Calculated properties

Calculations on Sn₄GeSiC₂ (Pm, No. 6) (pressurized to 4 GPa) with r2SCAN yield a lattice constant a of 6.381 Å, a b of 3.827 Å, a lattice parameter c of 6.928 Å, a ρ of 5.886 g/cm3, an average nearest-neighbor distance of 2.105 Å and a minimum first-shell distance around Sn of 2.212 Å.

With r2SCAN, we obtain for GaAlPAs (Pmm2, No. 25) a lattice constant a of 3.937 Å, a b of 3.937 Å, a lattice parameter c of 5.565 Å, a ρ of 3.901 g/cm3 and an average nearest-neighbor distance of 2.396 Å.

With r2SCAN, we obtain for GaAl3As2P2 (Pm) (-4.5% uniaxial strain along [010]) a lattice constant a of 5.670 Å, a b of 3.764 Å, a lattice parameter c of 7.890 Å, a ρ of 3.575 g/cm3, an average nearest-neighbor distance of 2.369 Å and a minimum first-shell distance around Al of 2.351 Å.

Calculations on InGaAl₂BSb₅ (Cm, No. 8) with HSE06 yield a lattice constant a of 22.33 Å, a b of 4.246 Å, a lattice parameter c of 6.056 Å, a ρ of 5.152 g/cm3, an average nearest-neighbor distance of 2.531 Å and a lattice parameter β (conventional cell) of 105.6 °.

With r2SCAN, we obtain for ZrNbCN (Pmma, No. 51) a lattice constant a of 5.427 Å, a b of 3.132 Å, a lattice parameter c of 5.493 Å, a ρ of 7.476 g/cm3, an average nearest-neighbor distance of 2.250 Å and a minimum first-shell distance around C of 2.251 Å.

In experiments on C8H32B6CrO2 (P21/c), a = 9.224, b = 8.725 Å (single crystal, 193 K, single-crystal X-ray diffraction, on the paper's own axes). With r2SCAN+rVV10, we obtain for C₈H₃₂B₆CrO₂ (P2₁/c, No. 14) (remark: not the ground state) a lattice constant a of 8.879 Å, a b of 8.425 Å, a lattice parameter c of 12.34 Å, an average nearest-neighbor distance of 1.180 Å, a lattice parameter β (conventional cell) of 123.3 ° and a longest Cr bond length in the first coordination shell of 1.999 Å.

Calculations on intermetallic Nb₃Ru (Cmcm, No. 63) ((001) plane strained biaxially by +3%) with r2SCAN yield a lattice constant a of 6.647 Å, a b of 9.356 Å, a lattice parameter c of 4.421 Å, a ρ of 9.175 g/cm3, an average nearest-neighbor distance of 2.759 Å and a minimum first-shell distance around Nb of 2.753 Å.

Experimentally, unstrained Ca2GeO4 (K2NiF4 type, I4/mmm) has a = 3.7, c = 11.88 Å (298 K, X-ray powder diffraction) and a density of 4.42 g/cm³ (298 K, X-ray density, X-ray powder diffraction). Calculations on K2NiF4-type Ca2GeO4 (I4/mmm) (+1.5% uniaxial strain along [110]) with HSE06 yield a lattice constant a of 3.759 Å, a lattice parameter c of 11.67 Å, a ρ of 4.368 g/cm3, an average nearest-neighbor distance of 1.988 Å, a minimum first-shell distance around Ca of 2.262 Å and a longest Ca bond length in the first coordination shell of 2.686 Å.

Calculations on Sn₃Si₃C₈ (R3m, No. 160) (pressurized to 4.5 GPa) with r2SCAN yield a lattice constant a of 3.227 Å, a lattice parameter c of 55.52 Å, a ρ of 5.336 g/cm3, an average nearest-neighbor distance of 1.885 Å, a minimum first-shell distance around C of 1.577 Å and a longest C bond length in the first coordination shell of 2.186 Å.

With r2SCAN, we obtain for intermetallic Ba₃Mg₂Cu₂Bi₄ (P3̄m1, No. 164) ((0001) plane strained biaxially by +2%) a lattice constant a of 4.882 Å, a lattice parameter c of 17.64 Å, a ρ of 6.492 g/cm3, an average nearest-neighbor distance of 3.082 Å, a minimum first-shell distance around Ba of 3.576 Å and a strain component in the direction normal to (0001) of -1.306 %.

Calculations on intermetallic TiNbMo₃Al₃ (Pmm2, No. 25) with r2SCAN yield a lattice constant a of 3.382 Å, a b of 4.276 Å, a lattice parameter c of 8.695 Å, a ρ of 6.729 g/cm3, an average nearest-neighbor distance of 2.704 Å and a minimum first-shell distance around Mo of 2.670 Å.

As measured, unstrained Cu2ZnGeTe4 (stannite, I-42m) has a density of 6.067 g/cm³ (300 K, X-ray). With r2SCAN, we obtain for Cu2ZnGeTe4 (Ama2) (+1.5% uniaxial strain along [010]) a lattice constant a of 8.527 Å, a b of 8.659 Å, a lattice parameter c of 11.87 Å, a ρ of 5.879 g/cm3, an average nearest-neighbor distance of 2.585 Å and a minimum first-shell distance around Zn of 2.633 Å.

With r2SCAN, we obtain for titanium bismuth oxide (TiBiO₃) (Pm3̄m, No. 221) a lattice constant a of 3.938 Å, a ρ of 8.287 g/cm3 and an average nearest-neighbor distance of 2.132 Å.

Calculations on magnesium nickel oxide (MgNi₂O₅) (Cmcm, No. 63) (ferromagnetic) with r2SCAN yield a lattice constant a of 3.735 Å, a b of 10.52 Å, a lattice parameter c of 10.32 Å, a ρ of 3.632 g/cm3 and an average nearest-neighbor distance of 1.771 Å.

When WC (P-6m2) is measured, a = 2.9, c = 2.828 Å (WC type) and the density is 15.7 g/cm³ (pore-free). With r2SCAN, we obtain for α-WC a lattice constant a of 2.912 Å, a lattice parameter c of 2.837 Å, a ρ of 15.61 g/cm3, an average nearest-neighbor distance of 2.200 Å, a minimum first-shell distance around W of 2.200 Å and a longest W bond length in the first coordination shell of 2.200 Å.

With r2SCAN, we obtain for aluminum gold boride (AlAuB₄) (P6/mmm, No. 191) (pressurized to 12 GPa) a lattice constant a of 2.987 Å, a lattice parameter c of 6.969 Å, a ρ of 8.238 g/cm3, an average nearest-neighbor distance of 1.969 Å, a minimum first-shell distance around Al of 2.278 Å and a longest Al bond length in the first coordination shell of 2.278 Å.